{"compound": "cubic ordered Al0.75In0.25", "space_group": "No. 221", "system": "(111) in-plane biaxial strain of +1.5%", "method": "r2SCAN meta-GGA", "lowest zone-center optical phonon frequency (negative if imaginary) [cm⁻¹]": 78.11}
{"compound": "hexagonal B4CeCo6Y", "space_group": "No. 191", "system": "(0001) in-plane biaxial strain of +1.5%", "method": "r2SCAN meta-GGA", "remark": "doubtful", "strain energy per atom [meV atom⁻¹]": 5.216}
{"compound": "monoclinic Bi2S3Sb2Te3", "space_group": "No. 12", "method": "PBE+D3(BJ)", "arithmetic mean of the Voigt and Reuss shear moduli [GPa]": 21.18, "Young's modulus (Voigt–Reuss–Hill average) [GPa]": 52.52}
{"compound": "rhombohedral AsKO2", "space_group": "No. 166", "method": "MACE-MPA-0 (machine-learned potential)", "arithmetic mean of the Voigt and Reuss shear moduli [GPa]": 45.49, "Young's modulus (Voigt–Reuss–Hill average) [GPa]": 114.6, "C11 [GPa]": 166.9, "C12 [GPa]": 55.31, "C13 [GPa]": 41.21, "C33 [GPa]": 119.1}
{"compound": "monoclinic Al2GaN3", "space_group": "No. 8", "system": "ordered Cm structure with 50% unlike-atom pairs", "method": "HSE06@PBE", "computed minimum direct energy gap [eV]": 4.500, "lab value": "Al2GaN3 (alloy, P63mc): band gap = 4.87 eV (film, optical transmittance and reflectance)"}
{"compound": "rhombohedral CdSi2", "space_group": "No. 166", "method": "MACE-MPA-0 (machine-learned potential)", "atomic volume [Å3/atom]": 20.4}
{"compound": "tetragonal AlCoNi", "space_group": "No. 107", "method": "PET-OMat-S (machine-learned potential)", "bulk modulus B_0 [GPa]": 161}
{"compound": "Pt2SSe5Sn", "system": "two-dimensional crystal, uniaxial strain of -0.5% in the sheet plane, transverse to the shortest primitive vector", "method": "DFT (PBE)", "remark": "doubtful", "ionisation energy [eV]": 5.58}
{"compound": "monoclinic GaNa8NbO8", "space_group": "No. 12", "method": "DFT (PBE)", "formation energy from the elements [eV per atom]": -1.57}
{"compound": "ilmenite NaBiO3", "space_group": "R-3", "system": "+5.4% shear strain between [11-20] and [1-100]", "method": "DFT (PBEsol)", "remark": "doubtful", "directionally averaged hole effective mass (harmonic mean) [m₀]": 5.389}
{"compound": "tetragonal Ba3Si2", "space_group": "No. 96", "method": "PBE+D3", "remark": "doubtful: it includes the strain energy of another functional's geometry", "formation energy from the elements [eV per atom]": -0.34}
{"compound": "klockmannite CuSe", "space_group": "P63/mmc", "system": "+1.6% uniaxial strain along [0001]", "method": "MS2", "density of states within about 0.4 eV of the Fermi energy [states/eV per atom]": 0.329}